[r2SCAN] MgAl2ZrN4 in R3m: volume = 11.0 Å3/atom
[HSE06] cinnabar-type mercuric selenide in P3121, No. 152: computed electronic band gap = 1.77 eV [experiment: HgSe (F-43m): band gap = 0.0 eV (zero-gap material)]
[r2SCAN] Ca2Mn3Sb2O12 in P312, No. 149: ρ = 4.90 g/cm^3, energy of cohesion = 4.96 eV per atom
[HSE06] Tl2SrO2F4 in Ccce, No. 68: computed electronic band gap = 1.46 eV
[HSE06] cesium rubidium arsenide (Cs2RbAs) in P63/mmc, No. 194: computed min. direct gap = 0.77 eV
[r2SCAN with spin-orbit coupling] SrWO4 in I41/amd: VB-edge spin splitting Δv from r2SCAN = 0.000 meV, r2SCAN Rashba coefficient αR at the valence band maximum = 0.00 eV Å, conduction-band-edge spin splitting calculated with r²SCAN = 0.000 meV, αR (CBM, r2SCAN) = 0.00 eV Å, valence-band-edge valley splitting calculated with r²SCAN = 0.000 meV
[r2SCAN] (110)-oriented B2 YIn surface in Pm-3m, No. 221: work function Φ = 3.67 eV
[HSE06] rubidium bromide (Rb7Br9) in P2/m, No. 10: computed electronic band gap = 3.43 eV
[r2SCAN+rVV10] lead manganese niobium oxide (Pb2MnNbO6) in P1, No. 1: decomposition energy (negative if stable) = 21 meV atom⁻¹
[r2SCAN] BeSiN2 (beryllium silicon nitride) in Pmc21, No. 26: volumetric elastic modulus = 242 GPa, rigidity modulus = 189 GPa, Young's modulus = 450 GPa
[scattering in proportion to the density of states in r2SCAN with spin-orbit coupling] half-Heusler TiPdSn in F-43m, temperature: 300, doping: 20: Seebeck coefficient α with DOS-proportional scattering at an n-type carrier density of 10²⁰ cm⁻³ and 300 K = -164 μV K⁻¹, S (p = 10²⁰ cm⁻³, T = 300 K, τ⁻¹ ∝ DOS) = 196 μV K⁻¹
[r2SCAN] ErH3 (erbium trihydride) in Fm-3m, No. 225 (remark: 4f levels left out): computed electronic band gap = 0.00 eV
[r2SCAN+U] FeTiO3 (ferrous titanate) in Cmcm, No. 63: ΔHf = -2.48 eV per atom [experiment: FeTiO3 (R-3): formation enthalpy = -295.55 kcal/mol (298 K)]
[r2SCAN] RbCuThSe3 in Cmcm: computed min. direct gap = 2.01 eV
[r2SCAN+rVV10] Sn2GeTe3 in P-3m1, No. 164: ΔHf = -0.19 eV per atom
[r2SCAN+U] Ba2CrO4 in Pnma: maximum on-site magnetic moment = 1.48 μB, net magnetization = 0.00 T, energetic preference for ferromagnetism over the lowest-lying alternative ordering = -1 meV per magnetic atom
[r2SCAN] strontium magnesium germanide (SrMg2Ge2) in I4/mmm, No. 139: volume = 23.4 Å3/atom
[r2SCAN] NaClF4 in C2/m, No. 12: bulk modulus K = 29 GPa
[r2SCAN+U] lithium iron palladium oxide (Li3FePdO5) in P21/m, No. 11: volume = 9.2 Å3/atom
[r2SCAN] thorium manganese silicide (ThMn2Si2) in I4/mmm, No. 139: volume = 17.6 Å3/atom [experiment: volume = 16.70 Å³/atom (diffraction)]
[PBE] KCoVO4 in I-4: ΔHf = -1.91 eV per atom
[PBEsol] NaLaO2 in Pmmn: ρ = 5.05 g/cm^3
[linear response in PBEsol] alpha-ThSi2-type LaSi2 in I41/amd: λ = 0.55
[PBEsol] barium europium bismuth oxide (Ba2EuBiO6) in R-3, No. 148: PBEsol band gap excluding f states (at the Hubbard-I valence) = 2.1 eV